{"formula": "Cu4AgIn", "sg": "Cmmm", "xc": "OFR2", "density of states within about 0.2 eV of the Fermi level [states/eV per atom]": 0.312}
{"formula": "epsilon-Co3N", "case": "-2.25% biaxial strain in the (11-20) plane", "xc": "DFT-r2SCAN", "remark": "doubtful", "lowest optical phonon at the zone centre (negative if imaginary) [cm⁻¹]": -60.67}
{"formula": "Pb2CrSbO6", "sg": "C2/m", "xc": "DFT-PBEsol", "remark": "doubtful: the gap is so narrow that the bands may be inverted", "hole mass (harmonic mean over directions) [m_e]": 1.779}
{"formula": "LiMoOsAl", "sg": "F-43m", "xc": "PET-OMat-S (machine-learned potential)", "lowest optical phonon at the zone centre (negative if imaginary) [cm⁻¹]": 178.7}
{"formula": "delafossite CuGaO2", "case": "+1.6% uniaxial strain along [0001]", "xc": "DFT-r2SCAN", "lowest optical phonon at the zone centre (negative if imaginary) [cm⁻¹]": 132.7, "mean electronic relative permittivity": 5.516, "long-wavelength refractive index (mean over directions)": 2.349, "birefringence (extraordinary less ordinary index)": -0.293}
{"formula": "Ca4O3F2", "sg": "C2/m", "xc": "PET-OMAD-S (machine-learned potential)", "remark": "without LO-TO splitting", "highest zone-center phonon [cm⁻¹]": 466}
{"formula": "ScGaAl2O6", "sg": "R3m", "xc": "evGW@r2SCAN", "theoretical band gap [eV]": 6.07}
{"formula": "Sn6Si3Ge", "sg": "R3m", "xc": "GFN1-xTB (tight binding)", "lowest optical phonon at the zone centre (negative if imaginary) [cm⁻¹]": 17.77}
{"formula": "K3OI", "sg": "Pm-3m", "xc": "DFT-PBEsol", "birefringence (extraordinary less ordinary index)": 0.000}
{"formula": "Ti2MoAu", "sg": "Fm-3m", "xc": "DFT-PBEsol", "lowest optical phonon at the zone centre (negative if imaginary) [cm⁻¹]": 161.3}
{"formula": "LaYCo", "sg": "Immm", "case": "at 8 GPa", "xc": "r2SCAN-L", "remark": "doubtful: the average over energy may be far from the value at the Fermi level itself, and can even change the other way", "density of states within about 0.2 eV of the Fermi level [states/eV per atom]": 0.889}
{"formula": "BaPdAgGa", "sg": "R3m", "xc": "DFT-PBEsol", "resistivity times mean free path, ρλ (mean over directions) [10⁻¹⁶ Ω m²]": 14.15, "resistivity times mean free path, ρλ (in the basal plane) [10⁻¹⁶ Ω m²]": 10.81, "resistivity times mean free path, ρλ (along c) [10⁻¹⁶ Ω m²]": 37.01, "Poisson's ratio (Hill average)": 0.336, "longitudinal speed of sound in a polycrystal [km/s]": 3.337, "transverse speed of sound in a polycrystal [km/s]": 1.658}
{"formula": "HfMoVN3", "sg": "Imm2", "xc": "PBEsol+DMFT", "largest lasting moment of a d shell in the paramagnet [μB]": 0.701, "largest instantaneous moment of a d shell [μB]": 1.884, "mass enhancement of the quasiparticles": 1.653}
{"formula": "Ag2LuGaSe4", "sg": "I-4", "xc": "PBE0", "lowest optical phonon at the zone centre (negative if imaginary) [cm⁻¹]": 27.62}
{"formula": "ordered AuIn0.5Ga0.5Te2", "sg": "P1", "xc": "rVV10", "remark": "doubtful: the cell and its end members may not have kept one structure", "energy of mixing from AuGaTe2 and AuInTe2 in the P1 structure [meV/atom]": -10.79}
{"formula": "TaRu3Si2", "sg": "P4/mmm", "xc": "DFT-r2SCAN", "volume [Å³ per atom]": 13.4}
{"formula": "VPd7", "sg": "I4/mmm", "case": "+2% uniaxial strain along [110]", "xc": "DFT-HSE06", "density of states within about 0.2 eV of the Fermi level [states/eV per atom]": 0.424, "energy relative to the unstrained cell [meV/atom]": 3.242, "uniaxial stress, positive in tension [GPa]": 3.347}
{"formula": "ordered Sn0.25Ge0.125Si0.625", "sg": "Pm", "xc": "PET-MAD-S 1.6 (machine-learned potential)", "volume [Å³ per atom]": 23.9}
{"formula": "MgHgZnSe3", "sg": "P3m1", "xc": "BLYP", "lowest optical phonon at the zone centre (negative if imaginary) [cm⁻¹]": 30.15}
{"formula": "Sc2TiRu3Si3", "sg": "Amm2", "xc": "mBEEF", "formation energy [eV per atom]": -0.90}
{"formula": "NaAsF6", "sg": "R-3", "xc": "DFT-r2SCAN", "volume [Å³ per atom]": 13.1}
{"formula": "TeI3", "sg": "Cm", "case": "on the lattice of TeBr3", "xc": "MS1", "theoretical smallest direct gap [eV]": 1.300}
{"formula": "ordered Cd0.25Zn0.75O", "sg": "P-4m2", "xc": "DFT-HSE06", "theoretical smallest direct gap [eV]": 1.824, "expt.": "Cd0.25Zn0.75O (alloy, P63mc): band gap = 2.46 eV (film, near-band-edge luminescence)"}
{"formula": "ordered Ba0.5Sr0.5PdP", "sg": "P-3m1", "xc": "DFT-HSE06", "remark": "without LO-TO splitting", "highest zone-center phonon [cm⁻¹]": 287}
{"formula": "V2O5", "sg": "Pmmn", "case": "on the lattice of Ta2O5", "xc": "DFT-PBEsol", "theoretical smallest direct gap [eV]": 1.091, "expt.": "unstrained V2O5 (Pmmn): smallest direct gap = 2.3 eV (powder, diffuse reflectance)"}
{"formula": "tetradymite (Bi2Te2S)", "case": "+1.12% shear strain between [1-100] and [0001]", "xc": "r2SCAN+rVV10", "energy relative to the unstrained cell [meV/atom]": 0.192, "shear stress [GPa]": 0.165}
{"formula": "Sn2HfGeN4", "sg": "Cm", "case": "+3% uniaxial strain along [010], other dimensions held", "xc": "DFT-r2SCAN", "lowest optical phonon at the zone centre (negative if imaginary) [cm⁻¹]": 81.81, "mean electronic relative permittivity": 8.415, "long-wavelength refractive index (mean over directions)": 2.901}
{"formula": "PtAg2Cu3", "sg": "P2/m", "case": "on the lattice of NiAg2Cu3", "xc": "SevenNet-l3i5 (machine-learned potential)", "lowest optical phonon at the zone centre (negative if imaginary) [cm⁻¹]": 61.85}
{"formula": "Cs2KRbCa4Sb4", "sg": "I4mm", "case": "-1.5% uniaxial strain along [100]", "xc": "AK13", "mean electronic relative permittivity": 4.788, "long-wavelength refractive index (mean over directions)": 2.188}
{"formula": "CsInBr3", "sg": "Imm2", "case": "-4.5% biaxial strain in the (001) plane, other dimensions held", "xc": "DFT-PBEsol", "energy relative to the unstrained cell [meV/atom]": 13.83, "mean in-plane stress, positive in tension [GPa]": -1.337}
{"formula": "Al3InNP3", "sg": "Cm", "xc": "DFT-PBEsol", "volume [Å³ per atom]": 18.7}
{"formula": "FeRh2In", "sg": "R-3m", "case": "+2% biaxial strain in the (0001) plane", "xc": "mBEEF", "remark": "not the ground state", "magnetic moment [μB per atom]": 0.00}